compound	space group	case	functional	remark	calculated band gap [eV]	experiment
LiBeAs	P63/mmc, no. 194	-	HSE03	-	0.00	-
ZnTlAlSe3Te	P1, no. 1	-	evGW@r²SCAN	-	1.67	-
CrSeTe	P3m1, no. 156	-	v2-sregTM	-	0.00	-
lead tin tetrafluoride	Amm2, no. 38	-	DFT-HSE06	doubtful: it relaxed to a cell whose proportions differ from the given one's by over 8%	4.41	PbSnF4 (fluorite, Fm-3m): band gap 3.5 eV (quenched to room temperature)
Ti2Rh2Co3Ni	Fmmm, no. 69	uniaxial [001] strain of +1.2%	WC	-	0.00	-
Pb2HgS3	C2/m	-	DFT-HSE06	-	1.17	-
Sc2GeO	P63/mmc, no. 194	-	LDA (VWN)	-	0.00	-
Hf2Al	I4/mcm	on the lattice of Hf2Si	DFT (LDA)	-	0.00	-
Zr3C	C2/m	-	DFT-HSE06	-	0.00	-
zinc-blende calcium monotelluride	-	-	evGW0@r²SCAN	-	4.61	CaTe (Fm-3m): optical gap 4.1 eV
TiGa2Al	I-4m2, no. 119	-	PBEsol+DMFT	-	0.00	-
AsBi3P2	Cm, no. 8	-	optB88-vdW	doubtful: the gap is so narrow that the bands may be crossed or inverted	0.09	-
Y3CuSnS7	P63	+3% biaxial strain in the (0001) plane	DFT (LDA)	-	1.74	-
α-BeI2	Ibam	-	TM	-	3.95	-
ordered Hg0.2Zn0.8S	I-4, no. 82	(001) biaxial strain, ε = +1.6%	r²SCAN0	-	3.40	-
orthorhombic beryllium silicon nitride	Pna21, no. 33	-	HLE17	-	6.42	-
CaZnO2	P-4m2	-	r²SCANh	-	2.55	-
Zr2VCN2	Cm, no. 8	-	DFT (LDA)	-	0.00	-
SrTiSi2O7	Cmcm	-	GW (G₀W₀@HSE06)	-	7.34	-
ordered In0.75Ga0.25As	P-43m, no. 215	at the lattice parameters of In3GaSb4	DFT-r2SCAN	-	0.00	unstrained In0.75Ga0.25As (alloy, F-43m): band gap 0.57 eV (12 K, band-to-band photoluminescence peak)
Rb4ZnAs2	R-3m, no. 166	-	PBE0	-	1.86	-
Ca2Ga2Se5	P-3m1	-	evGW@r²SCAN	-	1.61	-
B5N2As3	R3m	at 3 GPa	WC	-	0.00	-
ScAlN2	R-3m	-	vdW-DF-cx	-	0.78	-